Calculated properties

crystal	symmetry	system	experimental value	theory	remark	result
MoN2	#187	16 GPa	-	GLLB-SC	-	theoretical minimum direct energy gap 1.896 eV
SnNaAs	#186	-	band gap 0.65 eV (powder, diffuse reflectance)	HSE06+D3(BJ)	-	theoretical bandgap 0.62 eV
Sc4MgC2S	#187	-	-	DFT (PBEsol)	-	E_form -0.90 eV atom⁻¹
SnNi6Hf	#187	-	-	DFT (PBEsol)	-	E_form -0.34 eV atom⁻¹
Sn2AuSb	#12	-	-	HSE06 hybrid DFT	-	theoretical bandgap 0.00 eV
Zn2HgSeTe2	#44	-	-	Stillinger-Weber (force field)	-	bulk elastic modulus 56 GPa
GaMnGe	#129	-	-	BEEF-vdW	doubtful	mean atomic volume 15.5 A^3/atom
Te4AsP3Cl4	#156	-	-	HISS+SOC	-	theoretical bandgap 1.73 eV
Zn2SSe	#122	ε_biax = -1% in the (110) plane	-	MACE-MPA-0 (machine-learned potential)	without LO-TO splitting	highest Γ-point phonon frequency 293 cm^-1
Ru2ZrGe	#123	-	-	r2SCAN meta-GGA	without LO-TO splitting	highest Γ-point phonon frequency 246 cm^-1
PdCo5	#164	15 GPa	-	HSE06 hybrid DFT	doubtful: the run may have ended in a false, metastable or unconverged electronic or spin state	magnetization M 1.67 μ_B/atom
Cd3BeS4	#215	ε_biax = +1% in the (001) plane	-	r2SCAN+D3(BJ)-ATM	-	lowest ω_opt(Γ) (< 0 if imaginary) 55.53 cm^-1; mean clamped-ion dielectric constant 5.430; static refractive index n(0) averaged over directions 2.330; refractive index difference n_e − n_o -0.015
BN	#187	-	BN (hexagonal (layered), P63/mmc): smallest direct gap 6.42 eV (film, 300 K, photocurrent excitation spectroscopy)	HSE06 hybrid DFT	-	theoretical minimum direct energy gap 5.876 eV
CdZn3Te4	#38	-	-	HSE06 hybrid DFT	-	theoretical bandgap 1.98 eV
ZnSnSe2	#160	-	-	HSE06 hybrid DFT	-	theoretical bandgap 1.00 eV
AlGaHgS3Se	#1	-	-	PBEsol+D3(BJ)	-	mean atomic volume 21.8 A^3/atom
TaInF6	#225	-	-	r2SCAN meta-GGA	without LO-TO splitting	highest Γ-point phonon frequency 686 cm^-1
Sn2CaSe2S	#38	-	-	HISS	doubtful: the cell and its end members may not have kept one structure	mixing energy relative to CaSn2S3 and CaSn2Se3 in the I4/mmm structure 5.220 meV per atom
RaS2	#15	-	-	r2SCAN+rVV10	doubtful	direction-averaged hole mass m_h (harmonic mean) 1.786 m0
D022 Al3Ta	-	ε_biax = +2% in the (001) plane	unstrained Al3Ta (I4/mmm): volume 15.75 Å³/atom (293 K, diffraction)	HISS+SOC	-	mean atomic volume 16.0 A^3/atom
AuRh	#70	-	-	optB86b-vdW	-	magnetization M 0.39 μ_B/atom
Ni2RuIrSi2	#99	-	-	r2SCAN meta-GGA	doubtful: the cells may be in different spin or electronic states, so their differences needn't come from the stated change	mean atomic volume 12.2 A^3/atom
GaZn2InSr	#44	-	-	WC	-	mean atomic volume 21.4 A^3/atom
AgTlSnCl3F3	P1	-	-	SevenNet-l3i5 (machine-learned potential)	-	bulk elastic modulus 10 GPa
CuRh4	#87	-	-	HSE06 hybrid DFT	-	E_form 0.04 eV atom⁻¹
Sn4GeSi3	#25	-	-	DFT (PBEsol)	without LO-TO splitting	highest Γ-point phonon frequency 387 cm^-1
Au4Pt	#87	+1.5% (100) biaxial strain, out-of-plane dimension fixed	-	HSE06 hybrid DFT	-	theoretical bandgap 0.00 eV
IrRbS2	#160	-	-	r2SCAN+D3(BJ)-ATM	-	theoretical bandgap 1.53 eV
La3AsPSe	#15	-	-	DFT (PBEsol)	-	mean atomic volume 27.5 A^3/atom
Pd4CdMgCa4	#12	-	-	HSE06 hybrid DFT	-	mean atomic volume 23.1 A^3/atom
TaSrO3	#74	-	-	AM05	-	mean atomic volume 13.0 A^3/atom
LiS	#187	-	-	DFT-LDA	-	mean atomic volume 15.7 A^3/atom